CaAgAs [P-62m, No. 189] ((0001)-plane biaxial strain: -1.6%) was studied in PBE, where its lattice parameter a equals 7.139 angstrom, its length of lattice vector c equals 4.357 angstrom, its mass per unit volume equals 5.773 g/cm3, its nearest-neighbor distance averaged over all atoms equals 2.817 angstrom, its shortest Ag–neighbor distance in the first coordination shell equals 2.732 angstrom and its first-shell Ag bond distance (max.) equals 3.378 angstrom. In the lab, unstrained CaAgAs (hexagonal P-62m) shows a = 7.204, c = 4.27 Å (powder XRD).
Within PBEsol, Mn2PtNi5 [Pmmm, No. 47] (ε = +2% along [100], all other strain components zero) is found to have a DOS within ~0.2 eV of E_F of 1.049 states/eV per atom, a degree of spin polarisation around E_F of 10.49 %, a maximum spin magnetic moment on a single atom of 3.166 Bohr magnetons, a strain-induced change in total energy of 3.501 meV/atom and an axial stress under uniaxial loading (tensile positive) of 5.741 GPa.
Mg4Ir10CoNiB4 [P4/m, No. 83] (-3.6% biaxial (001) strain at constant perpendicular cell length) was studied in PBEsol, where its nearest-neighbor distance averaged over all atoms equals 2.228 angstrom, its shortest Co–neighbor distance in the first coordination shell equals 2.467 angstrom and its first-shell Co bond distance (max.) equals 2.467 angstrom.
Within SevenNet-0+D3(BJ) (machine-learned potential), In5Ga3Se5S3 [Pm, No. 6] (+3% biaxial (001) strain at constant perpendicular cell length) is found to have a strain-induced change in total energy of 14.71 meV/atom and a direction-averaged in-plane stress σ_ip (positive for tension) of 2.704 GPa.
Within MACE-MPA-0 (machine-learned potential), Al2SiO5 [Cmcm, No. 63] is found to have an E − E(Pnma) of 97.35 meV/atom.
Mg2GeZn2O5 [R3m, No. 160] was studied in PBE, where its mass per unit volume equals 4.210 g/cm3, its nearest-neighbor distance averaged over all atoms equals 2.014 angstrom, its lattice parameter a equals 3.289 angstrom, its length of lattice vector c equals 41.92 angstrom and its Ge-site bond length averaged over the 4 nearest neighbours equals 2.230 angstrom.
InAlPAs [R3m] (+2% biaxial strain in the (10-10) plane) was studied in PET-MAD-S 1.6 (machine-learned potential), where its strain-induced change in total energy equals 7.345 meV/atom and its direction-averaged in-plane stress σ_ip (positive for tension) equals 2.407 GPa.
GeSi9C2 [Cm, No. 8] was studied in PET-OMAD-S (machine-learned potential), where its E_form equals 0.16 eV atom⁻¹.
Within PBE, NbSiC2 [P3m1, No. 156] (remark: doubtful: it includes the strain energy of another functional's geometry) is found to have an E_form of 0.01 eV atom⁻¹.
Within PBE, Al2MnNi [P4/mmm, No. 123] ((100)-plane biaxial strain: -4.5%) is found to have a net magnetization of 0.53 μ_B/atom. In experiments on unstrained Ni0.5Mn0.5Al (alloy, Pm-3m), the saturation moment per atom is 0.385 μB (4 K, vibrating sample magnetometry).
ZrSi [Fm-3m, No. 225] was studied in r²SCAN+rVV10, where its calculated band gap E_g equals 0.00 eV. Experimentally, ZrSi (B27, Pnma) has a band gap of 0 eV (metallic, no gap).
Within HSE06@PBE, W3MoS8 [Pmm2, No. 25] ((010)-plane biaxial strain: -3.6%) is found to have a calculated band gap E_g of 1.43 eV. In the lab, Mo0.25W0.75S2 (alloy, P63/mmc) shows a band gap of 2.27 eV (1 layer, 300 K, scanning tunnelling spectroscopy).
Within PET-OMat-S (machine-learned potential), Y2Re4SiGeC2 [Amm2, No. 38] is found to have a V/N of 16.0 Å^3/atom.
Rb2SnO2 [P212121] (-0.5% biaxial strain in the (001) plane) was studied in PET-OMat-S+D3(BJ) (machine-learned potential), where its V/N equals 23.8 Å^3/atom. As measured, unstrained Rb2SnO2 (P212121) has a volume of 24.10 Å³/atom (diffraction).
Within MACE-MPA-0 (machine-learned potential), MnFePtNi5 [P4/mmm, No. 123] is found to have a G_Hill of 95.47 GPa, an E_VRH of 246.8 GPa, an elastic stiffness constant C11 of 289.6 GPa, an elastic stiffness constant C12 of 153.3 GPa, an elastic stiffness constant C13 of 158.0 GPa and an elastic stiffness constant C33 of 269.1 GPa.
Within SevenNet-l3i5 (machine-learned potential), Ba2SrHf3O9 [P4/mmm, No. 123] (remark: without LO-TO splitting) is found to have a top zone-centre optical mode of 748 cm^-1.